Computed values

YSc2N3 in I4/mmm, No. 139, biaxial ε_∥ = +2.4%, (001) plane by DFT-r2SCAN (remark: without LO-TO splitting) => top optical phonon 612 cm-1
L12 Ni3Si by AM05 (remark: without LO-TO splitting) => top optical phonon 328 cm-1
Cd2PCl in P3m1, No. 156 by PBE+D4 (remark: without LO-TO splitting) => top optical phonon 295 cm-1
B1 InN by DFT (LDA) (remark: without LO-TO splitting) => top optical phonon 278 cm-1; vs observed: InN (F-43m): highest zone-centre phonon 457 cm⁻¹ (film, Raman scattering)
CuPt-ordered In0.5Ga0.5P in R3m, No. 160, biaxial ε_∥ = +1.5%, (0001) plane by GFN1-xTB (tight binding) (remark: without LO-TO splitting) => top optical phonon 336 cm-1; vs observed: unstrained In0.5Ga0.5P (alloy, F-43m): highest zone-centre phonon 372 cm⁻¹ (infrared transmission)
HfCo2 in Fd-3m, at 12 GPa by DFT-r2SCAN (remark: without LO-TO splitting) => top optical phonon 364 cm-1
2H-Ge by DFT (LDA) (remark: without LO-TO splitting) => top optical phonon 297 cm-1; vs observed: highest zone-centre phonon 299 cm⁻¹ (4-layer polytype, powder, Raman)
GaS, 2D slab, uniaxial strain of +1.5% in the sheet plane, transverse to the shortest primitive vector by PET-OMAD-S (machine-learned potential) (remark: without LO-TO splitting) => top optical phonon 352 cm-1